{"formula": "trigonal MgZnS2", "sg": "P3m1", "xc": "DFT (PBE)", "volume [Å^3/atom]": 21.6}
{"formula": "WMo2S4TeSe", "case": "two-dimensional (2D) nanosheet, biaxially strained in plane by -1.5%", "xc": "DFT (PBEsol)", "strain energy per atom [meV/atom]": 7.108, "avg. in-plane σ_2D (tension > 0) [N/m]": -2.503}
{"formula": "trigonal Cu2InAlO4", "sg": "P-3m1", "xc": "MACE-MPA-0 (machine-learned potential)", "K_0 [GPa]": 130}
{"formula": "orthorhombic Co4NiSi10", "sg": "Immm", "xc": "AM05", "remark": "doubtful: it includes the strain energy of another functional's geometry", "heat of formation [eV atom⁻¹]": -0.61}
{"formula": "rhombohedral In2GaAlO6", "sg": "R3", "case": "[1-100], [0001] shear strain component = +1.5%", "xc": "DFT (PBE)", "average distance from each atom to its closest neighbor [angstrom]": 1.973, "shortest O nearest-neighbour distance [angstrom]": 1.899, "maximum first-shell bond length around oxygen [angstrom]": 2.303}
{"formula": "tetragonal Cd2PbGeAs4", "sg": "I-4", "xc": "PET-OMat-S (machine-learned potential)", "G_H [GPa]": 19.48, "polycrystalline Young's modulus (Hill) [GPa]": 51.03, "c11 [GPa]": 60.35, "c12 [GPa]": 36.54, "c13 [GPa]": 36.92, "c33 [GPa]": 61.04}
{"formula": "Ca2FeI6", "sg": "Fm-3m", "xc": "DFT-LDA", "remark": "doubtful", "density of states N(E) averaged over approximately E_F ± 0.2 eV [states/eV per atom]": 0.152}
{"formula": "orthorhombic PbPd2O3", "sg": "Cmmm", "xc": "SCAN", "density of states N(E) averaged over approximately E_F ± 0.2 eV [states/eV per atom]": 0.469}
{"formula": "tetragonal WSi2", "sg": "I4/mmm", "case": "+2% uniaxial strain along [001]", "observed": "unstrained WSi2 (I4/mmm): volume = 13.48 Å³/atom (diffraction)", "xc": "DFT (PBEsol)", "volume [Å^3/atom]": 13.6}
{"formula": "orthorhombic VPtNi", "sg": "Imm2", "case": "under biaxial strain of -3.6% in the (010) plane", "xc": "DFT (PBE)", "volume [Å^3/atom]": 12.8}
{"formula": "trigonal MgHgZn2S4", "sg": "P3m1", "case": "under biaxial strain of -2.4% in the (0001) plane", "xc": "DFT (PBE)", "perpendicular strain ε_⊥ along the (0001) normal [%]": 1.714}
{"formula": "hexagonal Hf2Ru2AsP", "sg": "P-6", "xc": "DFT-LDA", "density of states N(E) averaged over approximately E_F ± 0.4 eV [states/eV per atom]": 0.475}
{"formula": "hexagonal Ti2Fe3Ga", "sg": "P63/mmc", "xc": "PET-OMat-S (machine-learned potential)", "heat of formation [eV atom⁻¹]": -0.36}
{"formula": "hexagonal ZrMoS4", "sg": "P-6m2", "xc": "PBE+D3(BJ)", "K_0 [GPa]": 52}
{"formula": "tetragonal HfZrO4", "sg": "P-4m2", "case": "uniaxial ε_[110] = +1.6%, ε_⊥ = 0", "xc": "r2SCAN meta-GGA", "computed smallest valence-to-conduction band gap at the same k-point [eV]": 4.774}
{"formula": "hexagonal HfMo", "sg": "P-6m2", "xc": "DFT (PBEsol)", "remark": "doubtful", "⟨v_F⟩ [10⁵ m/s]": 2.832}